Calculations on CoGe2 (C2/m) with r2SCAN yield a lattice parameter a of 8.319 angstrom, a cell length b of 3.394 angstrom, a unit cell dimension c of 7.016 angstrom, a ρ_calc of 7.924 g/cm3, a mean NN distance of 2.393 angstrom and a β (conventional cell) of 120.2 degrees. Experimentally, CoGe2 (face-centered orthorhombic) has a density of 7.5 g/cm³. With HSE06, we obtain for a 2D sheet of InSiTe₃ a lattice parameter a of 7.078 angstrom, a mean NN distance of 2.565 angstrom, a height difference Δz between the highest and lowest atoms of 3.764 angstrom, a minimum first-shell distance around Te of 2.505 angstrom and a maximum first-shell bond length around tellurium of 2.505 angstrom. Calculations on Zr₄AsSe₅ (C2/m) (ε_biax = +2.4% in the (001) plane) with r2SCAN yield a lattice parameter a of 16.98 angstrom, a cell length b of 3.908 angstrom, a unit cell dimension c of 7.583 angstrom, a ρ_calc of 5.641 g/cm3, a mean NN distance of 2.711 angstrom and a minimum first-shell distance around Zr of 2.669 angstrom. Calculations on C₄OS₅ (Pc) (pressurized to 2 GPa) with HSE06+D3 yield a lattice parameter a of 3.808 angstrom, a cell length b of 10.43 angstrom, a unit cell dimension c of 8.595 angstrom, a ρ_calc of 2.244 g/cm3, a mean NN distance of 1.525 angstrom and a minimum first-shell distance around C of 1.209 angstrom. In the lab, C4OS5 (Pc) shows a = 3.964, b = 11.021 Å (single crystal, 294 K, single-crystal X-ray diffraction, on the paper's own axes). With HSE06, we obtain for Zn₃Se₂Te (P3m1) a lattice parameter a of 4.136 angstrom, a unit cell dimension c of 10.13 angstrom, a ρ_calc of 5.330 g/cm3 and a mean NN distance of 2.494 angstrom. Calculations on IrCo5Ni (Cmmm) (+2% biaxial strain in the (100) plane) with PBEsol yield a lattice parameter a of 3.470 angstrom, a cell length b of 24.98 angstrom, a unit cell dimension c of 3.600 angstrom, a ρ_calc of 11.61 g/cm3, a mean NN distance of 2.459 angstrom and a minimum first-shell distance around Co of 2.430 angstrom. Calculations on Sn₄S₃Te (Cmmm) (pressurized to 4 GPa) with r2SCAN yield a lattice parameter a of 8.205 angstrom, a cell length b of 11.65 angstrom, a unit cell dimension c of 4.138 angstrom, a ρ_calc of 5.864 g/cm3, a mean NN distance of 2.862 angstrom and a minimum first-shell distance around Te of 3.012 angstrom. With r2SCAN, we obtain for CoPdHf3Si4 (Cm) a lattice parameter a of 9.716 angstrom, a cell length b of 3.971 angstrom, a unit cell dimension c of 7.708 angstrom, a ρ_calc of 9.661 g/cm3, a mean NN distance of 2.431 angstrom and a β (conventional cell) of 110.0 degrees. Calculations on TaCo₆Ti₅ intermetallic (Cmmm) (pressurized to 5 GPa) with PBEsol yield a lattice parameter a of 4.120 angstrom, a cell length b of 12.37 angstrom, a unit cell dimension c of 5.905 angstrom, a ρ_calc of 8.543 g/cm3, a mean NN distance of 2.513 angstrom and a minimum first-shell distance around Ti of 2.504 angstrom. With r2SCAN, we obtain for Cd3HgSe4 (Pm) (-1.2% biaxial strain in the (100) plane) a lattice parameter a of 7.181 angstrom, a cell length b of 4.303 angstrom, a unit cell dimension c of 7.441 angstrom, a ρ_calc of 6.165 g/cm3, a mean NN distance of 2.648 angstrom and a minimum first-shell distance around Se of 2.644 angstrom. With r2SCAN, we obtain for CsRb2CdF5 (Immm) a lattice parameter a of 4.407 angstrom, a cell length b of 6.518 angstrom, a unit cell dimension c of 13.13 angstrom, a ρ_calc of 4.503 g/cm3 and a mean NN distance of 2.457 angstrom. Calculations on AgNCO (Cm) with r2SCAN+rVV10 yield a lattice parameter a of 6.277 angstrom, a cell length b of 12.56 angstrom, a unit cell dimension c of 5.552 angstrom, a ρ_calc of 4.553 g/cm3, a mean NN distance of 1.443 angstrom and a β (conventional cell) of 92.25 degrees. With r2SCAN, we obtain for NbMnFe intermetallic (Imma) a lattice parameter a of 4.672 angstrom, a cell length b of 4.851 angstrom, a unit cell dimension c of 6.711 angstrom, a ρ_calc of 8.896 g/cm3, a mean NN distance of 2.490 angstrom and a minimum first-shell distance around Mn of 2.336 angstrom. With HSE06, we obtain for Sb₂S₃ (R-3c) a lattice parameter a of 7.648 angstrom, a unit cell dimension c of 17.39 angstrom, a ρ_calc of 3.842 g/cm3, a mean NN distance of 2.522 angstrom, a minimum first-shell distance around Sb of 2.522 angstrom and a maximum first-shell bond length around antimony of 3.173 angstrom. When Sb2S3 (stibnite, Pnma) is measured, the density is 4.5 g/cm³ (printed as specific gravity). With r2SCAN, we obtain for Ti5In4Ga (P4/mmm) a lattice parameter a of 2.946 angstrom, a unit cell dimension c of 21.06 angstrom, a ρ_calc of 6.983 g/cm3 and a mean NN distance of 2.894 angstrom. With r2SCAN, we obtain for Sc₅SiSeS₃ (Cm) (ε_biax = -2.4% in the (010) plane) a lattice parameter a of 11.62 angstrom, a cell length b of 5.355 angstrom, a unit cell dimension c of 8.209 angstrom, a ρ_calc of 3.932 g/cm3, a mean NN distance of 2.562 angstrom and a minimum first-shell distance around Si of 2.543 angstrom.